Within r2SCAN+U, olivine LiCoPO4 is found to have a volume per atom of 10 Å³/atom. In the lab, LiCoPO4 (Pnma) shows a volume of 10.15 Å³/atom (243 K, diffraction).